DFT results

| compound | space group | system | theory | volume [Å³ per atom] | measured |
|---|---|---|---|---|---|
| ScInN2 | P-4m2 | +0.5% biaxial strain parallel to (001) | DFT (PBEsol) | 14.8 | - |
| Sr2NH | R-3m | uniaxial strain ∥ [11-20]: -1.2% | SevenNet-0+D3(BJ) (machine-learned potential) | 19.0 | - |
| alpha-quartz SiO2 | P3121 | -2.4% biaxial strain in the (0001) plane | DFT (PBE) | 12.5 | unstrained SiO2 (P3221): volume = 12.55 Å³/atom (diffraction) |
| beta-SrCN2 | - | - | DFT (PBEsol) | 16.9 | volume = 17.12 Å³/atom (293 K, diffraction) |
| CuAu-ordered GaAlN2 | - | - | PBE+D3 | 11.0 | - |
| AgAl | R-3m | - | EAM (force field) | 16.7 | volume = 17.18 Å³/atom (diffraction) |
| face-centered cubic Li | - | +1.2% biaxial strain parallel to (110) | optB86b-vdW | 20.9 | unstrained Li (Fm-3m): volume = 21.35 Å³/atom (diffraction) |
| anti-CdI2-type Ag2O | - | - | DFT (PBE) | 14.9 | Ag2O (Pn-3m): volume = 17.50 Å³/atom (diffraction) |
| Hg2ZnS3 | P3m1 | - | Stillinger-Weber (force field) | 23.2 | - |
| KTaO3 | Pm-3m | -3.6% biaxial strain parallel to (001) | PET-OMAD-S (machine-learned potential) | 11.9 | unstrained KTaO3 (Pm-3m): volume = 12.69 Å³/atom (298 K, diffraction) |
| La2S3 | P-3m1 | - | DFT (PBE) | 26.9 | La2S3 (Pnma): volume = 25.78 Å³/atom (diffraction) |
| InB3P4 | P-4m2 | - | GFN1-xTB (tight binding) | 15.0 | - |